In experiments on bulk TiO2 (tetragonal), the band gap is 3.05 eV.
Q: What does rSCAN give for the (001) surface of TiO2 (Pnma) (18.1 Å film)?
A: The theoretical VBM–CBM gap is 3.0 eV.

Q: What does DFT-r2SCAN give for the (100) surface of TaNbSe8 (P422) (11.8 Å film)?
A: The theoretical VBM–CBM gap is 0.0 eV.

When bulk CaCl2 (Pnnm) is measured, the band gap is 10.5 eV (single crystal, XPS and quantum yield).
Task: estimate the HSE06@PBE result for a sheet of CaCl2 (R-3m) (5 layers).
Answer: theoretical VBM–CBM gap 7.0 eV

As measured, bulk MnCo2Ge (L21 Heusler, Fm-3m) has a band gap of 0 eV (metallic, no gap).
Task: estimate the DFT-PBEsol result for the (110) face of MnCo2Ge (manganese cobalt germanide) (Fm-3m, no. 225) (4.0 Å thick).
Answer: theoretical VBM–CBM gap 0.0 eV